Calculated properties

Crystal; Symmetry; Method; Remark; net magnetic moment μ [Bohr magnetons per atom]; observed
VMo3H4; P63/mmc; r2SCAN; -; 0.00; -
CuBa2O3; #71; PBEsol; the magnetic order is undecided; 0.01; -
Ir2OsZr4Cl2; #115; PBE; -; 0.00; -
Cu3Mg2CaAs3; #129; HSE06; -; 0.00; -
lanthanum cobaltate; #167; PBE; -; 0.00; LaCoO3 (phase not stated): saturation moment per atom 0.14 μB (film, 10 K, epitaxially strained on LSAT(111))
PbAu2Pd2Sb3; #44; r2SCAN; -; 0.00; -
GaNaCs2F6; #225; PBE; -; 0.00; -
magnesium cobalt sulfide; #166; r2SCAN; -; 0.00; -
V2OF5; #1; r2SCAN+rVV10; -; 0.38; -
LiCuC2N2; #157; r2SCAN; -; 0.00; -
Pd5MnP; #123; r2SCAN; -; 0.66; saturation moment per atom 0.5714 μB (anti-CeCoIn5-type tetragonal, powder, 2 K, isothermal magnetization)
Zn3K2CsAs3; #8; HSEsol; -; 0.00; -
InOsTh; #62; r2SCAN; -; 0.00; -
Hf2Ba3O7; #139; HSE06+D3; -; 0.00; -
Ba2Pd4GaSn; Pnnm; r2SCAN+rVV10; -; 0.00; -
V6GeSb; #200; r2SCAN; -; 0.00; -